formula	symmetry	case	functional	remark	result	experimental value
CuAu2Sn4	R-3m, No. 166	-	HSE12s	-	calculated band gap 0.00 eV	-
BaCuCrAs2	I-4m2, No. 119	parallel magnetic moments	HISS	-	net moment 0.60 μB/atom	-
cubic InN	-	-	MACE-MPA-0 (machine-learned potential)	-	energy relative to the R3m structure 8.98 meV/atom	-
Cu2ZnSnS4	Ama2, No. 40	+1.6% strain applied along the [100] axis	r²SCAN	-	volume 20.1 Å³/atom	unstrained Cu2ZnSnS4 (I-4): volume = 20.02 Å³/atom (293 K, diffraction)
MnAu5Ag2	I4/mmm, No. 139	-	WC	-	density of states within about 0.2 eV of the Fermi level 0.322 states/eV per atom; spin polarisation near the Fermi level -11.08 %; largest spin moment on one atom 4.083 μB	-
ZnSb2SeSCl2	Cm, No. 8	-	r²SCAN	-	calculated band gap 1.33 eV	-
ScGa2AlN4	Pm, No. 6	[100], [010] shear strain component = +2.25%	GLLB-SC	doubtful	hole mass (harmonic mean over directions) 0.791 m_e	-
C10H6N4O4	Fmmm	at 1 GPa	rVV10	-	calculated smallest direct gap 1.829 eV	-